Computed values

According to DFT-PBEsol, a neutral interstitial H atom in Sr2La4Sn3O2 (No. 139) (33 atoms per supercell, pure elements as reference) has a formation energy of -0.01 eV. According to DFT-PBEsol, Mn2CoRh5Al8 (No. 139) has a density of states within about 0.4 eV of the Fermi level of 0.456 states/eV per atom, a spin polarisation near the Fermi level of -38.36 %, a largest spin moment on one atom of 1.721 μB and an energy of mixing from MnCo3Al4 and MnRh3Al4 in the P4/mmm structure of 10.04 meV/atom. According to DFT-r2SCAN, molybdenum trioxide (No. 129) has a volume of 14.2 Å³/atom. Measurements on MoO3 (Pnma) find a volume of 12.68 Å³/atom (293 K, diffraction). At the DFT-PBEsol level, the (010) face of CaAuBiSe3 (No. 11) (film 4.0 angstroms in thickness) shows a surface energy of 0.37 J/m2. At the rVV10 level, a substitutional vanadium impurity at the Hf site in hafnium trisulfide (No. 11) (substituted fraction x = 1/8) shows a net spin moment of the cell of 1 μB and a largest spin moment on one atom of 1.022 μB. At the SCAN+rVV10 level, a neutral Ga vacancy in a sheet of GaBNP (32-atom cell) (remark: doubtful) shows a work function of 5.55 eV. According to DFT-PBEsol, BaNbP2O8 (P-3m1) has a bulk modulus of 72 GPa. At the rev-vdW-DF2 level, ordered BiSbSe0.5Te2.5 (No. 10) shows a reflectance at 589 nm of 73.96 %, a refractive index at 589 nm of 4.319, a refractive index at 193 nm of 1.659 and an extinction coefficient at 193 nm of 1.263. At the DD-RSH-CAM level, a substitutional Al impurity at the Mn site in HMnNiO3 (No. 36) (substituted fraction x = 1/4) shows a calculated widest gap near the Fermi level of 4.788 eV, a calculated gap between filled and empty levels of 4.788 eV, a net spin moment of the cell of 4 μB and a largest spin moment on one atom of 3.602 μB. According to HISS, the (001) face of calcium carbonate (No. 2) (film 18.7 angstroms in thickness) has an electron affinity of 0.79 eV. At the r²SCAN+SOC level, the (101) face of Zr4PtSi (No. 124) (film 8.3 angstroms in thickness) shows a surface energy of 1.90 J/m2. According to r²SCAN+SOC, ordered Hf0.25Zr0.75N (No. 123) (remark: doubtful: it includes the strain energy of another functional's geometry) has a formation energy of -1.92 eV/atom. According to DFT-PBEsol, a neutral Rh vacancy (4-fold site) in Yb4Rh7Ge6 (No. 229) (34 atoms per supercell) has a spin polarisation near the Fermi level of -15.72 % and a largest spin moment on one atom of 0.214 μB. According to optB88-vdW, a substitutional P impurity at the S site (site 3 of 3) in MgLa3AlS7 (No. 173) (substituted fraction x = 1/14) has a net spin moment of the cell of 1 μB and a largest spin moment on one atom of 0.550 μB. At the DFT-HSE06 level, the (101) face of Hf5Fe4Al (No. 123) (film 12.2 angstroms in thickness) (remark: doubtful) shows a spin polarisation near the Fermi level of 18.00 %. At the DFT-PBEsol level, the (111) face of L12 MnPd3 (film 11.1 angstroms in thickness) (remark: doubtful) shows a density of states within about 0.2 eV of the Fermi level of 0.988 states/eV per atom. At the HISS level, the (100) face of VAu (No. 11) (film 8.2 angstroms in thickness) shows a calculated band gap of 0.00 eV. At the optB88-vdW level, BaSr8Ca4 (No. 87) (remark: doubtful: it includes the strain energy of another functional's geometry) shows a formation energy of 0.03 eV/atom. According to MS0, a substitutional Cu impurity at the Ag site in MgIrAgIn (No. 216) (substituted fraction x = 1/8) (remark: doubtful: it includes the strain energy of another functional's geometry) has a substitution energy of 0.12 eV. At the DFT-r2SCAN level, neutral Al on the In site in ordered In0.5Al0.5BN2 (No. 6) (32 atoms per supercell) shows a mean outward shift of the defect site's first shell of neighbours of -0.182 Å and a largest shift of a host atom of 0.218 Å. At the rMS-RPBEl level, Y2AgSn (No. 123) shows a density of states within about 0.4 eV of the Fermi level of 0.757 states/eV per atom. According to DFT-PBEsol, the (001) face of MnAu2Ag6 (No. 12) (film 6.0 angstroms in thickness) has a work function of 4.57 eV. At the AK13 level, ordered In0.25Ga0.75P0.75Sb0.25 (No. 25) shows a calculated widest gap near the Fermi level of 0.796 eV and a calculated gap between filled and empty levels of 0.796 eV. At the optB86b-vdW level, TiTaNi2Si4 (Pmm2) shows a density of states within about 0.4 eV of the Fermi level of 0.629 states/eV per atom. According to SevenNet-l3i5 (machine-learned potential), a neutral N vacancy (site 1 of 3) in ordered Hf0.5Zr1.5N (No. 65) (24 atoms per supercell, pure elements as reference) has a formation energy of 3.59 eV. At the DFT-PBEsol level, the (110) face of Y3Co2Zn (No. 123) (film 9.4 angstroms in thickness) shows a density of states within about 0.2 eV of the Fermi level of 0.901 states/eV per atom and a largest spin moment on one atom of 0.001 μB. At the DFT-HSE06 level, YTiCu6 (No. 25) shows a density of states within about 0.4 eV of the Fermi level of 0.440 states/eV per atom. At the DFT-PBEsol level, a neutral Mn-on-La antisite in LaMnGe (P4/nmm) (24-atom cell, from the pure elements) shows a formation energy of 2.11 eV. According to DFT-PBEsol, the (001) face of Pd6CuGa5 (No. 10) (film 12.3 angstroms in thickness) has a work function of 4.78 eV. According to HISS, the (11-20) face of RuNi (No. 156) (film 7.9 angstroms in thickness) has a work function of 4.47 eV. At the MACE-MPA-0 (machine-learned potential) level, RhNi4 (No. 139) shows a shear modulus (Hill average) of 100.0 GPa, a Young's modulus (Hill average) of 260.7 GPa, an elastic constant C11 of 360.2 GPa, an elastic constant C12 of 124.0 GPa, an elastic constant C13 of 179.4 GPa and an elastic constant C33 of 298.8 GPa. According to MEAM (force field), the (10-10) face of FeCo3Ni8 (No. 162) (film 3.7 angstroms in thickness) has a surface energy of 2.01 J/m2.